We ran DFT-r2SCAN on AlBO3 (Cc) and found that its calculated minimum direct band gap is 6.44 eV.
We ran r2SCAN+rVV10 on Ac2ThO4Br2 (P-3m1) and found that its mean atomic volume is 22.2 Å3/atom.
When Y2MgO2Br4 (P21/m) is calculated with DFT-r2SCAN, the mass density is 4.39 g/cm^3, the E_hull (compound itself excluded from the hull) is 23 meV per atom and the cohesive energy is 5.03 eV/atom.
When LaMgB8 (Pmmm) is calculated with DFT-PBE, the mass density is 4.01 g/cm^3, the E_hull (compound itself excluded from the hull) is 109 meV per atom, the cohesive energy is 5.89 eV/atom and the DOS at EF is 0.16 per eV per atom.
We ran r2SCAN+U on SFWO (Sr2FeWO6) (P21/c) and found that its highest magnetic moment on any atom is 3.45 μB, its saturation magnetization is 0.00 T and its energy change from FM to the most stable non-FM ordering is -8 meV per magnetic atom. When it is measured, the ordered moment is 3.86 μB (for Fe, 10 K, neutron powder diffraction).
We ran DFT-PBE on TiCr2Si6 (C222) and found that its modulus of elasticity in shear is 136 GPa and its modulus of elasticity in tension is 323 GPa.
When europium(II) orthophosphate (Eu3(PO4)2) (P-3) is calculated with DFT-r2SCAN, the mean atomic volume is 16.7 Å3/atom.
When NaAgO (I4/mmm) is calculated with DFT-HSE06, the calculated electronic band gap is 2.40 eV.
When H3POCl2 (P1) is calculated with r2SCAN+D4, the mass density is 1.76 g/cm^3.
When Bi2(PO4)Cl3 (P21/m) is calculated with r2SCAN+rVV10, the calculated electronic band gap is 3.02 eV.
When ZrFeSb (Pnma) is calculated with DFT-PBE, the highest magnetic moment on any atom is 1.50 μB, the saturation magnetization is 0.00 T, the absolute spin polarisation at the Fermi level is 0.0 % and the energy change from FM to the most stable non-FM ordering is -40 meV per magnetic atom.
When TiFe2P2 (P-3m1) is calculated with DFT-r2SCAN, the formation energy is -0.64 eV/atom.
We ran r2SCAN+rVV10 on KCdGeAs2 (P-1) and found that its mean atomic volume is 25.9 Å3/atom. Measurements on it find a volume of 26.13 Å³/atom (173 K, diffraction).
We ran DFT-PBE on orthorhombic CsAgCl2 and found that its mean atomic volume is 31.6 Å3/atom. When it is measured, the volume is 29.84 Å³/atom (diffraction).
We ran DFT-r2SCAN on Li3Cr2O5 (C2) and found that its calculated minimum direct band gap is 0.07 eV.
We ran DFT-HSE06 on Mn3FeSe5 (P1) and found that its mean atomic volume is 25.6 Å3/atom.
When NaNpO2(BO3) (P63/mmc) is calculated with DFT-r2SCAN, the mean atomic volume is 11.9 Å3/atom.
When Y2TcO5 (C2/m) (kelvin: 600) is calculated with PBEsol+DMFT on the frontier bands at 600 K, paramagnetic, the paramagnetic gap from DMFT on the frontier bands is 2.5 eV, the screened local moment along a single axis in paramagnetic frontier-band DMFT is 2 μB and the instantaneous local moment √⟨m_z²⟩ from DMFT for the frontier bands is 1.98 μB.
When HgBeF4 (I41/amd) is calculated with DFT-HSE06, the calculated minimum direct band gap is 5.25 eV.
When scandium trifluoride (ScF3) (Pnma) is calculated with DFT-r2SCAN, the calculated electronic band gap is 6.53 eV.
We ran DFT-r2SCAN on Rb4K2Fe2O5 (C2/m) and found that its highest magnetic moment on any atom is 3.10 μB, its saturation magnetization is 0.00 T and its energy change from FM to the most stable non-FM ordering is -111 meV per magnetic atom.
When LaNi2Sn2 (I4/mmm) (no spin) is calculated with DFT-r2SCAN, the mass density is 8.01 g/cm^3, the cohesive energy is 4.51 eV/atom and the DOS at EF is 0.664 per eV per atom.
We ran DFT-r2SCAN on CmHfTaO6 (P-1) and found that its calculated electronic band gap is 3.58 eV.
We ran DFT-HSE06 on RbNa(NO3)2 (R3m) and found that its calculated electronic band gap is 4.79 eV.
We ran DFT-r2SCAN on K2TlInI4 (Fmmm) and found that its net magnetization is 0.00 μB/atom.
When Li5Fe3Si2O10 (P1) is calculated with r2SCAN+U (remark: the magnetic order is undecided), the highest magnetic moment on any atom is 3.90 μB, the saturation magnetization is 0.00 T and the energy change from FM to the most stable non-FM ordering is -14 meV per magnetic atom.
When Cs4PtSn4 (P42/n) is calculated with r2SCAN+rVV10, the mass density is 5.35 g/cm^3, the E_hull (compound itself excluded from the hull) is 44 meV per atom and the cohesive energy is 2.98 eV/atom.
When FeNiAl2 (Fm-3m) is calculated with DFT-r2SCAN, the modulus of elasticity in shear is 106 GPa and the modulus of elasticity in tension is 256 GPa.
When MnInAlS4 (I-4) is calculated with DFT-r2SCAN, the formation energy is -1.04 eV/atom.
When scandium chromite (ScCrO3) (Pnma) is calculated with DFT-HSE06, the calculated electronic band gap is 4.33 eV.
We ran r2SCAN+U on Cr2VO6 (P42/mnm) and found that its formation energy is -2.23 eV/atom.
When WB3P5 (P63mc) (no spin) is calculated with DFT-r2SCAN, the mass density is 5.19 g/cm^3 and the cohesive energy is 5.26 eV/atom.